Calculated properties

Crystal, Symmetry, System, Theory, Remark, Result, experimental value
HfSn3Se4S4, R3m, 1 + 1 superlattice, MACE-MPA-0 (machine-learned potential), -, elastic-constant Debye temperature T_D 219.6 K, -
bismuth oxytelluride (Bi2O2Te), I4/mmm, -, PBE+D3, -, calculated VBM–CBM gap 0.00 eV, -
SnCs2GeBr6, P4/mmm, 1/1 superlattice, DFT-r2SCAN, -, E_form -1.39 eV per atom, -
hafnium diselenide (HfSe2), -, "freestanding sheet, parallel-stacked bilayer, Se on top of Hf", PBE+D3(BJ), -, ionisation energy 5.44 eV, -
NbSSe, R3m, -, PBE+D3(BJ), -, unit-cell parameter a 3.360 Å; c-axis length 18.12 Å; density 5.736 g/cm^3; average nearest-neighbor distance 2.506 Å; average distance from Se to its 3 nearest neighbors 2.604 Å, -
TaNbW2S4Se4, Pm, 1 + 1 superlattice, DFT (LDA), -, calculated VBM–CBM gap 0.00 eV, -
CdHgS2 (cadmium mercury sulfide), Pmc21, 1/1 superlattice, DFT-r2SCAN, -, mean atomic volume 25.8 Å3/atom, -
Co-Pt-Pd-Ni compound Co2Pt3PdNi2, Pmm2, -, EAM (force field), -, arithmetic mean of the Voigt and Reuss shear moduli 61.25 GPa; Hill-averaged Young's modulus 167.9 GPa; maximum zone-centre vibrational frequency of the computational cell 254.3 1/cm, -
FeMgS2O8, C2/m, 1/1 superlattice, DFT-PBE, -, density 3.213 g/cm^3; average nearest-neighbor distance 1.574 Å; unit-cell parameter a 8.056 Å; unit-cell parameter b 5.268 Å; c-axis length 6.635 Å; cell angle beta (conventional cell) 91.59 degrees, -
cubic strontium titanate, -, -, DFT (LDA), -, average electron effective mass 0.54 m_0, "electron mass 1.5 mₑ (a cyclotron mass, at a low temperature, by quantum oscillations, on electron-doped single crystals)"
MgCdSeS, I212121, 1 + 1 superlattice, revPBE, -, average electron effective mass 0.19 m_0, -
ZrSSe, -, "freestanding sheet, bilayer, 180° twist, S on top of S", DFT (LDA), -, conduction band minimum below the vacuum level 5.52 eV, -
TaZrGe2Si2, C2, 1/1 superlattice, DFT-PBEsol, -, DOS near E_F (about ±0.4 eV) 0.285 states/eV per atom, -
CrHfCN, P3m1, -, DFT-PBEsol, not the ground state, DOS near E_F (about ±0.4 eV) 0.637 states/eV per atom; spin polarization P close to the Fermi level 48.94 %; highest spin magnetic moment among all atomic sites 1.495 Bohr magnetons, -
WMoTi2CN, Imm2, 1/1 superlattice, PET-OMAD-S (machine-learned potential), -, bulk modulus B 209 GPa, -
magnesium chloride (MgCl2), -, "freestanding sheet, bilayer, parallel stacking, Cl over Cl", PBE+D3(BJ), -, conduction band minimum below the vacuum level 2.30 eV, -
hexagonal close-packed lutetium, -, -, r2SCAN+rVV10, -, mean atomic volume 28.7 Å3/atom, volume 29.50 Å³/atom (diffraction)
hexagonal delafossite copper scandium oxide, -, -, DFT-PBEsol, -, unit-cell parameter a 3.207 Å; c-axis length 11.32 Å; density 4.627 g/cm^3; average nearest-neighbor distance 1.890 Å; average distance from Sc to its 6 nearest neighbors 2.111 Å, "a = 3.223, c = 11.413 Å"
SnGe3S2Te2, Pm, -, DFT-HSE06, -, calculated VBM–CBM gap 0.87 eV, -
Mg2CdZnSe4, C2/m, -, DFT-PBEsol, -, E_form -0.82 eV per atom, -
NbZrTa2Si3Ge, Pm, 1/1 superlattice, DFT-PBEsol, -, density 8.913 g/cm^3; average nearest-neighbor distance 2.598 Å; unit-cell parameter a 4.781 Å; unit-cell parameter b 3.535 Å; c-axis length 7.750 Å; cell angle beta (conventional cell) 91.07 degrees, -
Al-Mn-Ni compound Al2MnNi, P4/mmm, -, DFT (LDA), -, magnetic moment per atom 0.57 Bohr magnetons per atom, "Ni0.5Mn0.5Al (alloy, Pm-3m): saturation moment per atom 0.385 μB (4 K, vibrating sample magnetometry)"
HgSiN2, P3m1, -, DFT-PBE, doubtful, DOS near E_F (about ±0.4 eV) 0.104 states/eV per atom, -
InGaSbBi, R3m, 4/4 superlattice, DFT-PBEsol, -, DOS near E_F (about ±0.4 eV) 0.123 states/eV per atom, -
Sc2GaN3 (scandium gallium nitride), Immm, -, DFT-PBE, -, average electron effective mass 0.39 m_0, -
ZrHfLaRbO6, Cm, 1/1 superlattice, SevenNet-0 (machine-learned potential), -, mean atomic volume 14.6 Å3/atom, -
Bi2ScFeO6 (bismuth scandium iron oxide), R3, 1/1 superlattice, DFT-r2SCAN, -, magnetic moment per atom 0.50 Bohr magnetons per atom, -
BiSbSe2Te, -, "freestanding sheet, bilayer, 180° twist, Se on top of Sb", DFT (LDA), -, ionisation energy 5.55 eV, -
Pt2CuAl, P4/mmm, -, DFT (LDA), -, mean atomic volume 13.3 Å3/atom, -
zircon-type BNbO4, -, -, DFT-PBEsol, -, reciprocal of the direction-averaged inverse hole effective mass 1.825 m_0, -
Si6GeCSn4, Pm, 1/1 superlattice, WC, doubtful: it includes the strain energy of another functional's geometry, E_form 0.25 eV per atom, -
BaSrMoWO6, P4/mmm, 2 + 2 superlattice, PET-OMat-S (machine-learned potential), -, C44 55.35 GPa, -